First-principles data

1. Si3Ge5 (P3m1), P substituting for Ge (site 3 of 5), 20% P: HSE06 hybrid DFT (remark: doubtful) total spin moment m$_{s}$ of the cell 0.250 μB, largest atomic spin magnetic moment 0.050 μB
2. ordered AlSe$_{0.5}$S$_{0.5}$ (R3m), ultrathin sheet, number of layers: 1: HSE06@PBE theoretical min. direct gap 3.476 eV
3. M'-YTaO4 (P2/c), (010) surface, 16.6 Å film: DFT (PBE) avg. NN distance r$_{NN}$ 1.978 angstrom, slab thickness between the outermost nuclei 15.66 angstrom, shortest interatomic distance d$_{min}$ 1.856 angstrom
4. CSi$_{3}$ (R3m), (11$\bar{2}$0) face, d$_{slab}$ = 5.1 Å: r2SCAN meta-GGA surface energy γ 1.20 J m-2
5. W3S4Se2 (Cm), sheet, 2 layers: rev-vdW-DF2 (remark: doubtful) ionization potential 4.84 eV
6. SnSi$_{5}$ (P3m1), (11$\bar{2}$0) face, hydrogen-terminated film, 8.0 Å thick: PBE0 ionization potential 5.44 eV
7. YSb, (001) film, about 12 Å thick, with La for the outermost Y: DFT (PBEsol) avg. NN distance r$_{NN}$ 3.060 angstrom, vertical height h between the lowest and highest atoms 9.509 angstrom, d$_{NN}$ between a substituted site and the rest of the film 3.063 angstrom
8. Cs$_{3}$TaO$_{8}$ (I$\bar{4}$2m): PBE0@PBE theoretical largest E$_{g}$ near the Fermi energy 6.202 eV, theoretical occupied-unoccupied gap 6.202 eV
9. tetragonal KHF$_{2}$, (100) face, d$_{slab}$ = 8.2 Å: r2SCAN meta-GGA slab thickness between the outermost nuclei 7.057 angstrom, shortest interatomic distance d$_{min}$ 1.068 angstrom
10. Ta2O5 (C2/m), N substituting for O (site 2 of 3), 1 in 20: SevenNet-l3i5+D3(BJ) (machine-learned potential) ΔE$_{sub}$ 4.53 eV
11. ordered Ge$_{0.5}$Si$_{0.5}$O$_{2}$ (C2): DFT (PBE) ΔE$_{f}$ -2.13 eV/atom
12. Ta$_{2}$NbC$_{3}$ (C2/m): DFT (PBEsol) cell parameter a 13.69 angstrom, length of lattice vector b 3.142 angstrom, c 6.286 angstrom, ρ 12.39 g/cm³, avg. NN distance r$_{NN}$ 2.211 angstrom, ∠(a, c) of the conventional cell 103.3 °
13. layered hexagonal AlN, (10$\bar{1}$0) face, d$_{slab}$ = 14.3 Å: revPBE+D3 (remark: doubtful: it includes the strain energy of another functional's geometry) surface energy γ 2.49 J m-2
14. MgV2O6 (C2/m): r2SCAN meta-GGA cell volume per atom 13.0 Å³ per atom [observed: volume = 11.28 Å³/atom (diffraction)]
15. thenardite (Na$_{2}$SO$_{4}$), (010) face, d$_{slab}$ = 12.2 Å: HSE03 ionization potential 7.55 eV
16. PbNbO$_{3}$ (Pm$\bar{3}$m), aluminum substituting for lead (AlPb), site fraction 1/8: r2SCAN meta-GGA cell parameter a 4.051 angstrom, ⟨d$_{NN}$⟩ (dopant site, 12-fold coordination) 2.906 angstrom, per-atom volume change ΔV/V$_{0}$ -0.481 %
17. Na$_{5}$InSe$_{4}$ (P2$_{1}$/m): DFT (PBEsol) electron effective mass m* 0.20 m_e
18. Cu$_{3}$In$_{2}$AlO$_{6}$ (C2/m), (100) face, d$_{slab}$ = 21.1 Å: DFT (PBEsol) electron affinity (EA) 5.53 eV
19. zinc-blende ZnSe (F-43m), (110) surface, 10.1 Å film: MACE-MPA-0+D3(BJ) (machine-learned potential) surface energy γ 0.56 J m-2 [observed: surface energy = 0.6 J/m² ((110) face, fracture energy, fracture experiments)]
20. Ni$_{2}$CuIn (P$\bar{6}$m2): PET-OMat-S (machine-learned potential) ΔE$_{f}$ 0.09 eV/atom
21. ordered Mo$_{0.5}$W$_{0.5}$Se$_{2}$ (C2/m), ultrathin sheet, 2 ML: DFT (PBE) ionization potential 5.00 eV
22. bcc Mo, substitutional chromium dopant (CrMo), site fraction 1/32: DFT (PBE) (remark: doubtful) ΔE$_{sub}$ 0.33 eV
23. γ-MoC, manganese substituting for molybdenum (MnMo), site fraction 1/18: DFT (PBEsol) ΔE$_{sub}$ 0.91 eV
24. TaNbAsP (Imm2), Ge substituting for As, 1 in 9: DFT (PBE) near-Fermi-level density of states (DOS, window half-width ≈ 0.4 eV) 0.265 states/eV per atom